Calculations on cubic BaTiO3 (-3% biaxial strain in the (111) plane, other dimensions held) with PBE yield a mean distance to the nearest neighbour of 2.134 Å, a shortest distance from Ba to its first shell of neighbours of 2.766 Å and a longest distance from Ba to its first shell of neighbours of 2.824 Å.
With PBE, we obtain for ZrCrO2 [P-6, no. 174] a formation energy of -1.82 eV per atom.
Calculations on ordered Ge0.75Si0.25 [P6_3mc, no. 186] with rSCAN (remark: doubtful: it includes the strain energy of another functional's geometry) yield a formation energy of 0.03 eV per atom.
With AM05, we obtain for a 2D form of CuC2N2Se2 (on the lattice of CuC2N2S2) a calculated band gap of 0.00 eV.
With PBEsol, we obtain for MgHgS2 [P-4m2] (-3.6% biaxial strain in the (001) plane, other dimensions held) a mean distance to the nearest neighbour of 2.409 Å, a shortest distance from Mg to its first shell of neighbours of 2.382 Å and a longest distance from Mg to its first shell of neighbours of 2.382 Å.
Calculations on ordered Sn0.375Ge0.625 [P3m1, no. 156] (at 2 GPa) with PBE yield a lowest optical phonon at the zone centre (negative if imaginary) of 27.79 cm⁻¹.
With PBE, we obtain for Cd4Se2STe [Pmm2, no. 25] (+3% uniaxial strain along [100], other dimensions held) (remark: doubtful) a hole mass (harmonic mean over directions) of 0.150 m_e.
Calculations on Cs3NbAl2Si3 [P-62m, no. 189] with PET-OMat-S (machine-learned potential) (remark: without LO-TO splitting) yield a highest zone-center phonon frequency of 384 cm⁻¹.
Calculations on AlB2-type VB2 with PBEsol yield a volume of 7.7 Å³ per atom. As measured, it has a volume of 7.82 Å³/atom (diffraction).
With HSE06@PBE, we obtain for NaZnHF2 [Pmmm, no. 47] (at 5 GPa) a calculated smallest direct gap of 6.162 eV.
With MACE-MPA-0 (machine-learned potential), we obtain for Co2Au2In3Al3 [Pm, no. 6] (-1.2% biaxial strain in the (001) plane) a volume of 17.7 Å³ per atom.
With PBE, we obtain for Ni2AuIn3 [Cmmm, no. 65] a volume of 19.4 Å³ per atom.
Calculations on GeSi2O6 [C222] (-0.8% biaxial strain in the (010) plane) with PET-OMAD-S (machine-learned potential) yield a volume of 14.6 Å³ per atom.
With Stillinger-Weber (force field), we obtain for a 2D form of WS2 (-1% biaxial strain in its plane) an energy relative to the unstrained cell of 2.812 meV/atom and a mean in-plane stress, positive in tension of -1.633 N/m.
With PBE, we obtain for MgNb2O6 [P42/mnm] a volume of 11.7 Å³ per atom. In experiments on MgNb2O6 (Pbcn), the volume is 11.31 Å³/atom (diffraction).
Calculations on Nb3Mo3PtAl [Pmm2, no. 25] (-3% uniaxial strain along [100]) with PBEsol yield a longest distance from Mo to its first shell of neighbours of 3.117 Å and a mean transverse strain of 0.780 %.
Calculations on Al3N2P [P3m1, no. 156] with PET-OMat-S (machine-learned potential) yield a bulk modulus of 128 GPa.
With PBE, we obtain for diamond cubic Si [Fd-3m, no. 227] a Poisson's ratio (Hill average) of 0.217, a Vickers hardness (empirical estimate) of 9.351 GPa, a longitudinal speed of sound in a polycrystal of 8.725 km/s, a transverse speed of sound in a polycrystal of 5.244 km/s and an elastic Debye temperature of 628.8 K. Experimentally, it has a Poisson's ratio of 0.22 (polycrystal, polysilicon), a Vickers hardness of 12 GPa, a longitudinal speed of sound of 8.98 km/s (cubic, 0 K), a transverse speed of sound of 5.34 km/s and a Debye temperature of 658 K (value at 0 K).
Calculations on L12 TiPt3 [Pm-3m, no. 221] (-1.2% biaxial strain in the (001) plane) with r²SCAN (remark: without LO-TO splitting) yield a highest zone-center phonon frequency of 182 cm⁻¹.
With rev-vdW-DF2, we obtain for SnGe4S3Te2 [R3m, no. 160] a lattice constant a of 4.028 Å, a lattice constant c of 51.48 Å, a density of 5.239 g/cm³, a mean distance to the nearest neighbour of 2.720 Å, a shortest distance from Te to its first shell of neighbours of 2.818 Å and a longest distance from Te to its first shell of neighbours of 3.160 Å.
With PET-OMAD-S (machine-learned potential), we obtain for Au4InAg [R3, no. 146] a shear modulus (Hill average) of 22.00 GPa, a Young's modulus (Hill average) of 62.64 GPa, an elastic constant C11 of 160.0 GPa, an elastic constant C12 of 132.4 GPa, an elastic constant C13 of 117.4 GPa and an elastic constant C33 of 183.0 GPa.
With PBEsol, we obtain for LuBiAl2O6 [Fm-3m, no. 225] (remark: doubtful) a hole mass (harmonic mean over directions) of 0.934 m_e.
With PBEsol, we obtain for FeMn7C2 [P4/mmm, no. 123] (remark: doubtful: it includes the strain energy of another functional's geometry) a formation energy of 0.00 eV per atom.
With PBE, we obtain for CsScCl4 [P4_2/nmc, no. 137] (remark: doubtful) a mean electron effective mass of 3.74 electron masses.